Crystal & Space group & Case & Theory & Remark & Result & measured \\
\hline
YSc$_2$In$_2$N$_5$ & R3m & (0001) plane strained biaxially by +3% & GGA-PBE & - & lattice constant a 3.429 Å; lattice constant c 39.28 Å; density 5.961 g/cm³; mean distance to the nearest neighbour 2.350 Å; shortest distance from Sc to its first shell of neighbours 2.305 Å; longest distance from Sc to its first shell of neighbours 2.370 Å & - \\
GaAl$_2$P$_3$ & P3m1 & - & GGA-PBE & doubtful: it includes the strain energy of another functional's geometry & formation energy -0.55 eV per atom & - \\
CoIn$_3$ & P6$_3$/mmc & - & GGA-PBEsol & - & volume 23.0 Å³ per atom & CoIn3 (P42/mnm): volume = 20.68 Å³/atom (diffraction) \\
simple cubic bismuth & - & - & DFT-LDA & - & density of states within about 0.2 eV of the Fermi level 0.539 states/eV per atom; mean Fermi velocity 17.24 10⁵ m/s & - \\
CuPt-ordered InGaSb2 & R3m & - & GGA-PBEsol & - & formation energy -0.08 eV per atom & - \\
MgZn$_6$O$_7$ & Cm & ε$_{biax}$ = +1.5% in the (001) plane, all other strains zero & rigid-ion Morse (force field) & - & energy relative to the unstrained cell 5.057 meV/atom; mean in-plane stress, positive in tension 4.449 GPa & - \\
BaSr2O3 & P-3m1 & P3m1 order with 33% unlike pairs & GGA-PBEsol & - & lattice constant a 3.707 Å; lattice constant c 9.132 Å; density 5.510 g/cm³; mean distance to the nearest neighbour 2.609 Å & - \\
W2MoO9 & Cmmm & +1% biaxial strain in the (010) plane & GGA-PBEsol & - & energy relative to the unstrained cell 4.253 meV/atom; mean in-plane stress, positive in tension 4.674 GPa & - \\
In8PAs7 & Pm & - & GFN1-xTB (tight binding) & - & volume 27.9 Å³ per atom & - \\
LuSi$_2$TaO$_8$ & I$\bar{4}$m2 & keeping the LaSi$_2$TaO$_8$ lattice & MACE-MPA-0 (machine-learned potential) & - & lowest optical phonon at the zone centre (negative if imaginary) 120.3 cm⁻¹ & - \\
BiInAsSb & R3m & keeping the BiAlAsSb lattice & GGA-PBE & - & density of states within about 0.2 eV of the Fermi level 0.594 states/eV per atom & - \\
Ba3Sn2As4 & P21/c & - & PET-MAD-S 1.6+D3(BJ) (machine-learned potential) & - & volume 32.7 Å³ per atom & volume = 32.65 Å³/atom (diffraction) \\
WMoO6 & - & sheet, -1% uniaxial strain in its plane, at right angles to a shortest lattice vector & HSE06@PBE & doubtful & electron affinity 7.21 eV & - \\
RbMg2AsS & I-4m2 & - & r²SCAN0 & - & computed smallest direct gap 2.586 eV & - \\
Sn$_2$Ge$_3$SiN$_8$ & Cm & (001) plane strained biaxially by +0.5% & PET-OMAD-S (machine-learned potential) & without LO-TO splitting & highest zone-center phonon 853 cm⁻¹ & - \\
SbCrO$_3$ & P4mm & - & DFT-LDA & - & magnetic moment 0.00 μB per atom & - \\